Simulation summary

## K2AuP [Cmcm]
r2SCAN+rVV10 results
volume: 27.2 Å³ per atom
expt.: volume 27.90 Å³/atom (diffraction)

## Y2Ag [I4/mmm]
DFT (r2SCAN) results
volume: 27.2 Å³ per atom

## LiICl4 [P-1]
r2SCAN+rVV10 results
volume: 24.6 Å³ per atom

## Na2PdTe2 [Cmc21]
DFT (r2SCAN) results
volume: 27.5 Å³ per atom

## CsCdSb [P213]
DFT (r2SCAN) results
volume: 40.2 Å³ per atom

## Na2ZnH4 [Fd-3m]
DFT (r2SCAN) results
volume: 12.0 Å³ per atom

## Th2AsON [P3m1]
hybrid DFT (HSE06) results
volume: 19.7 Å³ per atom

## Ta4NiB [P4/mcc]
DFT (r2SCAN) results
volume: 14.5 Å³ per atom

## CaMg [Pm-3m]
DFT (r2SCAN) results
volume: 31.3 Å³ per atom

## YRh4B4 [P42/nmc]
DFT (r2SCAN) results
volume: 11.6 Å³ per atom
expt.: volume 11.59 Å³/atom (diffraction)

## NaGaOSe [P63/m]
r2SCAN+rVV10 results
volume: 25.9 Å³ per atom

## matlockite-type PbBrF
rev-vdW-DF2 results
volume: 22.3 Å³ per atom
expt.: volume 22.10 Å³/atom (diffraction)

## TcFeOsGe [F-43m]
DFT (r2SCAN) results
volume: 13.4 Å³ per atom

## Rb5LiMoO6 [P-42m]
DFT (r2SCAN) results
volume: 26.4 Å³ per atom

## NaBF4 [I-4]
r2SCAN+rVV10 results
volume: 11.3 Å³ per atom
expt.: NaBF4 (Cmcm): volume 12.11 Å³/atom (diffraction)

## SeCl2 [P41212]
r2SCAN+D4 results
volume: 29.9 Å³ per atom

## KSnAs [P63mc]
DFT (r2SCAN) results
volume: 31.6 Å³ per atom
expt.: volume 31.13 Å³/atom (diffraction)

## WB2Se3S [P3m1]
r2SCAN+rVV10 results
volume: 17.5 Å³ per atom

## Mn2NH [P4/mmm]
DFT (r2SCAN) results
volume: 8.6 Å³ per atom

## NaTaSi2O7·3H2O [P1]
DFT (r2SCAN) results
volume: 9.7 Å³ per atom

## BaMg4Sb2Te2 [R-3m]
rev-vdW-DF2 results
volume: 29.6 Å³ per atom

## Th4Ge3 [Pm-3m]
DFT (r2SCAN) results
volume: 30.8 Å³ per atom

## CuAsSe [Pnma]
DFT (r2SCAN) results
volume: 21.4 Å³ per atom
expt.: CuAsSe (Pbcn): volume 21.29 Å³/atom (diffraction)

## ScBe2Ge2 [P-3m1]
DFT (r2SCAN) results
volume: 15.8 Å³ per atom